Calculated properties

crystal; symmetry; case; functional; remark; result; lab value
Ni2LaAsN; Cmcm, #63; a < c < b; r2SCAN; -; "cell length a 3.705 Å; lattice parameter b 11.371 Å; c lattice constant 6.917 Å"; a = 3.716, b = 11.415, c = 6.979 Å (300 K, powder X-ray diffraction, on the paper's own axes)
Sr2ZrO4 (Ruddlesden-Popper); -; (001)-oriented film under +2% biaxial strain, space group P42/ncm, axes of the ideal Ruddlesden-Popper cell with a ≤ b; r2SCAN+rVV10; not checked against measurements; "a-axis length 4.223 Å; lattice parameter b 4.223 Å; c lattice parameter 12.306 Å; cell volume per formula unit 109.72 Å^3; average M–X–M angle between connected octahedra 170.0 deg"; -
polar orthorhombic (Pca21) Hf0.5Zr0.5O2 with N on 3.12% of the anion sites and compensating vacancies on 1.56% of the O sites; -; (001) film, 0% epitaxial strain, one Hf16Zr16O61N2 SQS supercell; LDA; not checked against measurements; "cell length a 5.194 Å; lattice constant b 4.999 Å; c-axis lattice constant 5.032 Å"; -
perovskite BaTiO3 with 5 Ba replaced by Ca in a supercell of 8 formula units; -; one SQS realization, cell and positions fully optimized at 0 GPa, Pmm2, axes a_pc ≤ b_pc ≤ c_pc; r2SCAN+rVV10; not checked against measurements; "a-axis length 3.857 Å; lattice parameter b 3.864 Å; c lattice parameter 3.996 Å; cell volume per formula unit 59.56 Å^3"; -
GaN:Ca,Si (4.17 and 4.17 cat%, respectively), layered hexagonal structure with the layers fixed flat; -; 0 GPa, Ga44Ca2Si2N48 quasirandom supercell, single configuration; LDA; not checked against measurements; "cell length a 3.301 Å; c-axis lattice constant 4.623 Å"; -
wurtzite-type GaN with yttrium substituted on 16.7% of the cation sites; -; (0001) film, +3% epitaxial strain, one Ga40Y8N48 SQS supercell; LDA; not checked against measurements; "cell length a 3.355 Å; c-axis lattice constant 5.076 Å"; -
perovskite SrTiO3 with 3 Ba for Sr in 4 formula units; -; lowest arrangement found, (111) film at +2% biaxial strain, space group Pm, pseudocubic axes a ≤ b ≤ c; r2SCAN+rVV10; "not checked against measurements; for one orientation of the dopants"; "a-axis length 4.010 Å; lattice parameter b 4.029 Å; c lattice parameter 4.029 Å; cell volume per formula unit 65.07 Å^3; average M–X–M angle between connected octahedra 170.8 deg; maximum lattice angle deviation from 90° 1.1 deg"; -
rock salt GaN with Mg on 4.17% of the cation sites and Hf on 4.17% of the cation sites; -; stress-free, one quasi-random Ga44Mg2Hf2N48 cell; PBEsol; not checked against measurements; cell length a 4.244 Å; -
rock-salt TiC; Fm-3m; -; r2SCAN; -; cell length a 4.3276 Å; a = 4.327 Å (fcc, X-ray diffraction)
o-HfO2 (Pca2₁, polar); -; (011) film, ε_xx = ε_yy = -2%; PBEsol; not checked against measurements; "cell length a 5.124 Å; lattice constant b 5.023 Å; c-axis lattice constant 5.032 Å"; -
wurtzite-type AlN with yttrium substituted on 33.3% of the cation sites; -; (0001) film, +2% epitaxial strain, one Al32Y16N48 SQS supercell; r2SCAN; not checked against measurements; "cell length a 3.417 Å; c-axis lattice constant 5.074 Å"; -
polar orthorhombic (Pca21) Hf0.5Zr0.5O2 with Fe on 18.8% of the cation sites and compensating vacancies on 4.69% of the O sites; -; stress-free, one quasi-random Hf13Zr13Fe6O61 cell; HSE06; "not checked against measurements; an electronic state is unsure"; "cell length a 5.213 Å; lattice constant b 5.021 Å; c-axis lattice constant 5.057 Å"; -
Zn-doped anatase TiO2 with 1 Zn substituting for Ti and 1 oxygen vacancy per 8 formula units; -; lowest in energy of the configurations sampled, Cm structure relaxed to zero stress, undistorted anatase axes a ≤ b; r2SCAN+rVV10; not checked against measurements; "a-axis length 3.700 Å; lattice parameter b 3.869 Å; c lattice parameter 9.935 Å; cell volume per formula unit 35.55 Å^3; maximum lattice angle deviation from 90° 1.5 deg"; -
layered hexagonal GaN doped with 33.3 cat% Sc, held flat; -; epitaxially strained to the (0001) plane of the wurtzite phase at -1% biaxial strain, single Ga32Sc16N48 SQS; LDA; not checked against measurements; "cell length a 3.237 Å; c-axis lattice constant 4.844 Å"; -
wz-AlN:Zn,Hf with 12.5% Zn and 12.5% Hf as percentages of all cation sites; -; 0 GPa, Al36Zn6Hf6N48 quasirandom supercell, single configuration; LDA; not checked against measurements; "cell length a 3.173 Å; c-axis lattice constant 4.974 Å"; -
fluorite-type platinum dialuminide; -; -; PBEsol; -; cell length a 5.8964 Å; a = 5.91 Å (diffraction)
Al-doped polar orthorhombic Hf0.5Zr0.5O2 (Pca2₁) with Al on 12.5% of cation sites and charge-compensating vacancies on 3.12% of O sites; -; 0 GPa, Hf14Zr14Al4O62 quasirandom supercell, single configuration; PBEsol; "not checked against measurements; the polar phase is strongly distorted; a more distorted form of the stress-free polar phase is lower"; "cell length a 5.218 Å; lattice constant b 4.995 Å; c-axis lattice constant 5.027 Å"; -
Sr-doped polar orthorhombic Hf0.5Zr0.5O2 (Pca2₁) with Sr on 6.25% of cation sites and charge-compensating vacancies on 3.12% of O sites; -; 0 GPa, Hf15Zr15Sr2O62 quasirandom supercell, single configuration; PBEsol; not checked against measurements; "cell length a 5.266 Å; lattice constant b 5.040 Å; c-axis lattice constant 5.106 Å"; -
Mn-doped polar orthorhombic Hf0.5Zr0.5O2 (Pca2₁) with Mn on 6.25% of cation sites and charge-compensating vacancies on 3.12% of O sites; -; 0 GPa, Hf15Zr15Mn2O62 quasirandom supercell, single configuration; r2SCAN; not checked against measurements; "cell length a 5.255 Å; lattice constant b 5.046 Å; c-axis lattice constant 5.104 Å"; -
layered hexagonal (held flat) GaN with Ca on 4.17% of the cation sites and Nb on 2.08% of the cation sites; -; stress-free, one quasi-random Ga45Ca2NbN48 cell; LDA; not checked against measurements; "cell length a 3.315 Å; c-axis lattice constant 4.646 Å"; -
perovskite BaTiO3 with 6 Ca for Ba in 8 formula units; -; one quasi-random cell, stress-free, space group P42mc, pseudocubic axes a ≤ b ≤ c; PBEsol; not checked against measurements; "a-axis length 3.846 Å; lattice parameter b 3.846 Å; c lattice parameter 3.910 Å; cell volume per formula unit 57.82 Å^3"; -
MgIn; P4/mmm; -; PBEsol; -; "cell length a 3.217 Å; c lattice constant 4.343 Å"; a = 3.239, c = 4.392 Å (diffraction)
random diamond-cubic Ge0.917Sn0.083 alloy; -; -; r2SCAN; -; "unit cell parameter a 5.753 Å; mean first-neighbor Ge-Ge distance 2.470 Å; mean Ge-Sn bond length 2.605 Å; mean first-neighbor Sn-Sn distance 2.740 Å"; -
PbLi3; Fm-3m, #225; -; PBEsol; -; cell length a 6.618 Å; a = 6.687 Å (295 K, X-ray diffraction)
Ag3Pt; Pm-3m, #221; -; RPBE; -; cell length a 4.1376 Å; -
ZB AlN:Ti,C (4.17% of cations replaced by Ti, 4.17% of anions by C); -; 0 GPa, Al46Ti2C2N46 quasirandom supercell, single configuration; PBEsol; not checked against measurements; cell length a 4.393 Å; -
layered hexagonal Ga0.75Sc0.25N doped with 16.7 cat% Al, held flat; -; 0 GPa, Ga28Sc12Al8N48 quasirandom supercell, single configuration; r2SCAN; -; "cell length a 3.414 Å; c-axis lattice constant 4.511 Å"; -
perovskite-phase BaSnO3; -; epitaxial (111) film, 0% in-plane biaxial strain, R-3c symmetry, axes a_pc ≤ b_pc ≤ c_pc; PBEsol; "not checked against measurements; its symmetry isn't settled"; "a-axis length 4.121 Å; lattice parameter b 4.121 Å; c lattice parameter 4.122 Å; cell volume per formula unit 70.01 Å^3; average M–X–M angle between connected octahedra 174.5 deg"; -
ruthenium; Fm-3m, #225; -; RPBE; -; cell length a 3.829 Å; -
Al5Ni2Zr; I4/mmm, #139; -; RPBE; -; "cell length a 4.053 Å; c lattice constant 14.7011 Å"; a = 4.01 Å (tetragonal)
La-doped polar orthorhombic HfO2 (Pca2₁) with La on 6.25% of cation sites and charge-compensating vacancies on 1.56% of O sites; -; (111) film, -3% epitaxial strain, one Hf30La2O63 SQS supercell; r2SCAN; not checked against measurements; "cell length a 5.216 Å; lattice constant b 5.018 Å; c-axis lattice constant 5.084 Å"; -
polar orthorhombic HfO2 (space group Pca2_1) with 6.25% of the cations replaced by La and 6.25% by Ta; -; (001) film, +2% epitaxial strain, one Hf28La2Ta2O64 SQS supercell; r2SCAN; not checked against measurements; "cell length a 5.379 Å; lattice constant b 5.171 Å; c-axis lattice constant 5.045 Å"; -